DFT results

- Cu$_2$InAlO$_4$ [C2/m]: PBE+U electron effective mass 0.42 electron masses
- SnCSi$_2$O$_8$ [C2]: LDA hole mass (harmonic mean over directions) 3.129 m_e
- ordered Cd$_{0.25}$Zn$_{0.75}$S [P3m1]: GGA-PBEsol hole mass (harmonic mean over directions) 0.542 m_e
- NaMg$_4$LaSb$_4$ [P2/m]: GGA-PBEsol mean distance from the Sb site to its 7 nearest neighbours 3.042 Å
- Si$_7$C [P3m1]: LDA (remark: doubtful: it includes the strain energy of another functional's geometry) formation energy 0.25 eV per atom
- tantalum nitride (TaN) [P6$_3$/mmc], in the unit cell of MoN: GGA-PBE density of states within about 0.2 eV of the Fermi level 0.275 states/eV per atom
- β-GaSe [P63/mmc]: GGA-PBE theoretical band gap 0.81 eV; vs measured: band gap = 2.09 eV (hexagonal)
- Al$_2$ZrO$_5$ [Cmcm], ε$_{biax}$ = +3% in the (001) plane, all other strains zero: LAK theoretical smallest direct gap 5.417 eV
- ordered CdSe$_{0.5}$Te$_{0.5}$ [P3m1], ε$_{biax}$ = +1.5% in the (0001) plane: GGA-PBE lowest optical phonon at the zone centre (negative if imaginary) 31.36 cm⁻¹
- BiVC$_2$ [P6$_3$mc]: PBE+D3(BJ) lattice constant a 3.349 Å, lattice constant c 13.64 Å, density 7.118 g/cm³, mean distance to the nearest neighbour 2.016 Å, shortest distance from C to its first shell of neighbours 1.909 Å, longest distance from C to its first shell of neighbours 1.966 Å
- TiCu [P6$_3$/mmc]: r²SCAN magnetic moment 0.59 μB per atom
- InScO$_3$ [P6$_3$/mmc]: GW (G₀W₀@PBE) theoretical smallest direct gap 3.319 eV
- Pb$_4$Sn$_2$Sb$_2$O$_{13}$ [Imm2]: SevenNet-l3i5 (machine-learned potential) volume 14.8 Å³ per atom
- TaMo$_3$Se$_8$ [P$\bar{6}$m2], ε$_{biax}$ = +0.8% in the (0001) plane: PBE+D3(BJ) volume 20.4 Å³ per atom
- Li2ScTaS4 [P2/m], -3% uniaxial strain along [010]: optB88-vdW density of states within about 0.2 eV of the Fermi level 0.326 states/eV per atom
- HfZrTi2N4 [R3m], +3% biaxial strain in the (0001) plane: PET-OMAD-S (machine-learned potential) energy relative to the unstrained cell 22.11 meV/atom, mean in-plane stress, positive in tension 11.11 GPa
- RuSi2 [Fm-3m], on the lattice of CoSi2: GGA-PBEsol lowest optical phonon at the zone centre (negative if imaginary) 394.0 cm⁻¹
- SnGe$_2$S$_3$ [P3m1]: GGA-PBEsol (remark: doubtful: the gap is so narrow that the bands may be inverted) electron effective mass 0.09 electron masses
- dolomite (CaMgC$_2$O$_6$), ε$_{biax}$ = -3.6% in the (0001) plane: WC theoretical smallest direct gap 5.356 eV
- PtCdPb [Imma]: GGA-PBE volume 22.7 Å³ per atom
- GeTiO$_4$ [P2$_1$]: LDA (remark: doubtful) volume 16.2 Å³ per atom
- silica (SiO$_2$) [P6$_2$22], ε$_{biax}$ = +1.5% in the (11$\bar{2}$0) plane: BKS (force field) volume 14.0 Å³ per atom; vs measured: unstrained SiO2 (P6222): volume = 13.23 Å³/atom (diffraction)
- Cs$_3$IBr$_2$ [P$\bar{6}$m2]: PBEsol+D3(BJ) lowest optical phonon at the zone centre (negative if imaginary) 37.27 cm⁻¹
- TiNiGe [Pnma], +1.2% biaxial strain in the (010) plane: GGA-PBEsol longest distance from Ni to its first shell of neighbours 3.007 Å, strain normal to the (010) plane -1.212 %
- CdI2-type platinum dioxide, ε$_{biax}$ = +2.4% in the (0001) plane: LDA lowest optical phonon at the zone centre (negative if imaginary) 502.2 cm⁻¹
- ordered Si$_{0.375}$Ge$_{0.625}$ [Pm]: GGA-PBE (remark: doubtful: it includes the strain energy of another functional's geometry) formation energy 0.03 eV per atom
- HfWSiPd [Pmmm], at p = 2.5 GPa: GGA-PBE lowest optical phonon at the zone centre (negative if imaginary) 91.91 cm⁻¹
- Ba$_3$ZrNbSnO$_9$ [Amm2]: GGA-PBEsol (remark: doubtful: it includes the strain energy of another functional's geometry) formation energy -2.85 eV per atom
- MgZnSi$_2$N$_4$ [P2$_1$], ε$_{biax}$ = +0.75% in the (001) plane: GGA-PBEsol lattice constant a 5.292 Å, lattice constant b 5.059 Å, lattice constant c 6.311 Å, density 3.968 g/cm³, mean distance to the nearest neighbour 1.825 Å, shortest distance from Zn to its first shell of neighbours 2.042 Å
- fluorite-type Al$_2$Cu, ε$_{biax}$ = -1% in the (001) plane: PET-OMAD-S (machine-learned potential) lowest optical phonon at the zone centre (negative if imaginary) 264.7 cm⁻¹
- TiNb$_2$TaSi$_4$ [Pmm2]: SCAN density of states within about 0.2 eV of the Fermi level 0.419 states/eV per atom
- tungsten disulfide (WS$_2$) [P6$_3$/mmc], ε$_{biax}$ = +1.6% in the (0001) plane: GFN1-xTB (tight binding) energy relative to the unstrained cell 6.295 meV/atom, mean in-plane stress, positive in tension 3.595 GPa